DFT results

When FeSi (P213) at ambient pressure is measured, the shear modulus is 116.5 GPa (ultrasonic interferometry with synchrotron X-rays) and the Young's modulus is 310 GPa. Calculations on CsCl-type FeSi (at p = 12 GPa) with DFT (r2SCAN) yield an electronic density of states near the Fermi level (within about 0.2 eV) of 0.324 states/eV per atom, an avg. Fermi velocity v$_F$ of 1.671 10⁵ m/s, an arithmetic mean of the Voigt and Reuss shear moduli of 161.8 GPa, a Hill Young's modulus E$_H$ of 416.5 GPa, an elastic stiffness coefficient c$_{11}$ of 575.4 GPa and an elastic stiffness coefficient c$_{12}$ of 200.6 GPa.

Calculations on TiAl (Pmma) with PBEsol+DMFT yield a largest long-lived d-shell local moment in the paramagnetic state of 0.291 μB, a largest instantaneous d-shell moment m$_{inst}$ of 1.680 μB and a quasiparticle mass renormalisation of 1.281.

Calculations on rhombohedral NaRuF₆ (R3̄) (biaxial ε∥ = +0.5%, (0001) plane) with hybrid DFT (HSE06) (remark: doubtful: it relaxed to a cell whose proportions differ from the given one's by over 8%) yield a volume of 17.6 Å³/atom.

Calculations on Ag$_5$Ca (P6/mmm, #191) with DFT (PBEsol) (remark: without LO-TO splitting) yield a top zone-centre optical mode of 225 cm⁻¹.

Calculations on HgSb$_2$F$_8$ (C2/m, #12) with DFT (r2SCAN) yield an electron effective mass m* of 1.40 m_0.

Calculations on RuAlAs (P4/nmm, #129) with DFT (PBEsol) yield a formation energy per atom of -0.37 eV per atom.

Calculations on Ir$_2$HfMg (Immm, #71) with DFT (r2SCAN) yield a cell length a of 4.489 Å, a unit-cell parameter b of 4.489 Å, a unit-cell edge length c of 6.344 Å, a mass density of 15.26 g cm⁻³, an average nearest-neighbour interatomic distance of 2.748 Å and a mean bond length at the Mg site for 8-fold coordination of 2.748 Å.

With DFT (r2SCAN), we obtain for Ti3Mo2Ge3C8 (P3m1) (on the lattice of Ti3Mo2Si3C8) an average nearest-neighbour interatomic distance of 1.967 Å and an average of the 4 shortest interatomic distances from the Ge site of 1.956 Å.

With hybrid DFT (HSE06), we obtain for AlNaSbH (P6$_3$mc, #186) a formation energy per atom of -0.35 eV per atom.

Calculations on LuVO4 (P2/c) with DFT (PBEsol) yield a formation energy per atom of -2.97 eV per atom.

Calculations on A15 Mo3Sn (Pm-3n) with WC yield a formation energy per atom of 0.00 eV per atom.

Calculations on ordered Ge$_{0.5}$Si$_{0.5}$SSe (C2, #5) with DFT (r2SCAN) yield a harmonic average of the effective mass of holes over crystal directions of 1.203 m_0.

Calculations on AuTa$_2$Zr$_2$ (I4/mmm, #139) with rev-vdW-DF2 yield an electronic density of states near the Fermi level (within about 0.2 eV) of 0.987 states/eV per atom.

With DFT (r2SCAN), we obtain for Ti4WZn3 (P4/mmm) an electronic density of states near the Fermi level (within about 0.2 eV) of 0.663 states/eV per atom.

With rSCAN, we obtain for InAgSe$_2$O$_8$ (C2/m, #12) a calculated bandgap energy of 1.68 eV.

Calculations on CrVO4-type InPO$_4$ with GW (G₀W₀@PBEsol) yield a calculated minimum direct band gap of 5.246 eV.

Calculations on GaAgPH (P3m1, #156) with hybrid DFT (HSE06) yield a calculated bandgap energy of 0.99 eV.

Calculations on ZrTi2Si2 (P4/mbm) with hybrid DFT (HSE06) (remark: without LO-TO splitting) yield a top zone-centre optical mode of 434 cm⁻¹.

With DFT (r2SCAN), we obtain for CdCaO$_2$ (R$\bar{3}$m, #166) a volume of 13.3 Å³/atom.

Calculations on BiInO$_4$ (C2/c, #15) with mBEEF yield an electronic density of states near the Fermi level (within about 0.4 eV) of 0.397 states/eV per atom.

Calculations on Nb₂WTiC₄ (niobium tungsten titanium carbide) (P3m1) with DFT (PBEsol) (remark: doubtful: the cell is unstable against strain in DFT) yield an elastic stiffness coefficient c$_{11}$ of 509.0 GPa, an elastic stiffness coefficient c$_{12}$ of 172.9 GPa, an elastic stiffness coefficient c$_{13}$ of 147.1 GPa, an elastic stiffness coefficient c$_{33}$ of 729.3 GPa and an elastic stiffness coefficient c$_{44}$ of -24.61 GPa.

Calculations on Sb$_5$AlN$_3$P$_3$ (P3m1, #156) (fixed In$_5$AlN$_3$P$_3$ cell) with DFT (r2SCAN) yield a calculated bandgap energy of 0.00 eV.

Calculations on KLaO2 (P63/mmc) with DFT (PBEsol) yield a static relative permittivity of 17.9.

Calculations on AlFBrI (R3m, #160) with BEEF-vdW yield a volume of 23.7 Å³/atom.